DFT results

WC gives Sr7CaN4 (space group R3m) a computed electronic band gap of 0.0 eV.
HSE06+D3 gives LuHTeSe (space group Pm) (on the lattice of YHTeSe) a computed electronic band gap of 1.9 eV.
Measurements on LaVO4 (monoclinic monazite, P21/c) find a band gap of 3.4 eV (powder, 300 K, diffuse reflectance). r2SCAN+D3(BJ) predicts that tetragonal LaVO4 (space group I41/amd, tetragonal) has a computed electronic band gap of 3.5 eV.
DFT (r2SCAN) predicts that Ti2VAl2 (space group Amm2, orthorhombic) has a computed electronic band gap of 0.0 eV.
mBEEF gives HfTi2S3 (space group P-62c, hexagonal) a computed electronic band gap of 0.0 eV.
When unstrained V2O3 (monoclinic, C2/c) is measured, the optical gap is 0.66 eV (low-temperature insulating phase). DFT-LDA predicts that karelianite (V2O3) (-2.4% (10-10) biaxial strain) has a computed electronic band gap of 0.0 eV.
hybrid DFT (HSE06) predicts that Zr3TaC4 (space group Cmmm, orthorhombic) has a computed electronic band gap of 0.0 eV.
DFT (r2SCAN) gives MgHg2BeTe4 (space group P-4m2, tetragonal) a computed electronic band gap of 1.0 eV.
GW (G₀W₀@HSE06) predicts that Cd2SSe (space group P63mc, hexagonal) has a computed electronic band gap of 2.0 eV.
SCAN gives inverse Heusler Fe2CoSi (-0.75% (001) biaxial strain) a computed electronic band gap of 0.0 eV.
hybrid DFT (HSE06) predicts that inverse spinel Mg2TiO4 (space group Imma, orthorhombic) has a computed electronic band gap of 4.4 eV.
hybrid DFT (HSE06) predicts that Nb6GaBi (space group Pm-3, cubic) has a computed electronic band gap of 0.0 eV.
PBEsol+D3 gives pyrochlore Lu2Ge2O7 a computed electronic band gap of 3.2 eV.
DD-r2SCANH gives In2Te2BrI (space group Cm) a computed electronic band gap of 2.6 eV.
hybrid DFT (HSE06) gives Ti5Rh3 (space group P4/mmm) a computed electronic band gap of 0.0 eV.
hybrid DFT (HSE06) gives Ga2GeTe (space group I-42d) a computed electronic band gap of 1.0 eV.
MS2 predicts that Ga2S2Te (space group I41md) (+1.5% biaxial strain in the (110) plane, other dimensions held) has a computed electronic band gap of 2.5 eV.
LC-ωPBE predicts that Sc4YN5 (space group I4/m, tetragonal) has a computed electronic band gap of 5.6 eV.
WC gives InAlAsBi (space group P-4m2, tetragonal) a computed electronic band gap of 0.0 eV.
B3LYP predicts that LuO2 (space group C2/m) has a computed electronic band gap of 6.2 eV.
hybrid DFT (HSE06) gives GaAl4As4Sb (space group I-4m2, tetragonal) a computed electronic band gap of 1.7 eV.
As measured, Al0.5In0.5N (alloy, wurtzite, P63mc) has an optical gap of 2.56 eV (film, sputtered on sapphire, degenerate n-type 10^20-10^21 cm-3, Burstein-Moss shifted). r2SCAN+D3(BJ) gives InAlN2 (space group Pmn21, orthorhombic) a computed electronic band gap of 1.5 eV.
DFT-LDA predicts that Zn2SSe (space group P3m1, trigonal) has a computed electronic band gap of 1.5 eV.
DD-r2SCANH gives Na2TlBiBr6 (space group R3) a computed electronic band gap of 4.7 eV.